- HfBe2Ge2 (P-3m1): DFT (r2SCAN) density 7.36 g/cm³, energy above the convex hull of competing phases 157 meV/atom, cohesive energy of the solid 4.57 eV/atom, total density of states (TDOS) at E_F 0.21 per eV per atom
- Ti2CuSb3 (P-4m2): DFT (r2SCAN) density 7.35 g/cm³, energy above the convex hull of competing phases 71 meV/atom, cohesive energy of the solid 3.81 eV/atom, total density of states (TDOS) at E_F 0.61 per eV per atom
- Ga4(NH3)(NH2)Cl9 (P1): r2SCAN+D4 volume per atom 20 Å^3/atom
- Ca3NbON3 (R3m): r2SCAN+rVV10 ΔE_f -1.8 eV/atom
- TlLaF4 (P4/mmm): DFT (r2SCAN) (remark: without LO-TO splitting) highest-frequency Γ mode without LO–TO splitting 370 cm^-1
- PdSO3 (P21/m): optB86b-vdW density 4.30 g/cm³, energy above the convex hull of competing phases 44 meV/atom
- VMo2NiB3 (Cmcm): r2SCAN+rVV10 ΔE_f -0.6 eV/atom
- La2CoGaO6 (R-3): r2SCAN+U volume per atom 11 Å^3/atom
- SnNb2O6 (C2/c): DFT (r2SCAN) electron band mass 2.36 m₀
- SrTeO3 (R3c): hybrid DFT (HSE06) calculated VBM–CBM gap 3.7 eV
- Zr6CoAs2 (P-62m): DFT (r2SCAN) volume per atom 19 Å^3/atom
- CsKCO3 (P63/mmc): DFT (r2SCAN) ΔE_f -1.9 eV/atom
- IrCuB (Fdd2): DFT (r2SCAN) volume per atom 12 Å^3/atom [measured: volume = 11.74 Å³/atom (diffraction)]
- In4Se5 (P3m1): HSE06+D3 total magnetic moment per atom 0.0 μB per atom
- ordered ZrSe1.5S1.5 (Pm): derived from perturbation theory for the dielectric response (r2SCAN) greatest of the three principal refractive indices 3.11, largest principal Born effective charge of Zr 5.79 e
- InSiTe3 (R-3), gap: HSE06, wavelength: 589, thickness: 50: r2SCAN+rVV10 calculated Kane energy E_P of the lowest direct interband transition 0.11 eV
- CsLiBrCl (P4/nmm): DFT (PBEsol) PBEsol thermal expansion mode cancellation ratio −α_neg/α_pos at room temperature 2 %, adiabatic compression heating coefficient at room temperature calculated with PBEsol 32.2 K/GPa
- Cu2FeGaTe4 (P-4m2): r2SCAN+rVV10 DOS effective mass of electrons m_de 2.13 m₀, m*_e along the lightest axis 0.73 m₀, maximum directional electron effective mass 4.20 m₀, vertical energy gap from the conduction band edge to the next band up 0.13 eV, density of states effective mass of holes m_dh 3.67 m₀, lowest hole effective mass in any crystal direction 0.59 m₀
- Hg2Ta2O7 (C2/c): DFT (r2SCAN) optical dielectric constant 5.95, wavenumber of the lowest optical phonon at the Γ point -52 cm^-1, highest optical phonon frequency for q → 0 including the nonanalytic term 946 cm^-1
- Li3Ni2 (I41/amd): DFT (r2SCAN) volume per atom 14 Å^3/atom
- ReTc3 (P63/mmc): DFT (r2SCAN) total magnetic moment per atom 0.0 μB per atom
- K2Mg2TeO6 (C2/m): DFT (r2SCAN) volume per atom 14 Å^3/atom
- Zr6Ni6TlPb5 (C222): DFT (r2SCAN) total magnetic moment per atom 0.0 μB per atom
- NbC (P63/mmc): r2SCAN, for the best-conducting or the mean polarisation (remark: above a zero of ε1 at 1.10 eV that is too damped to count) E_pl of the lowest plasmon mode (best-conducting or average polarization) 22.23 eV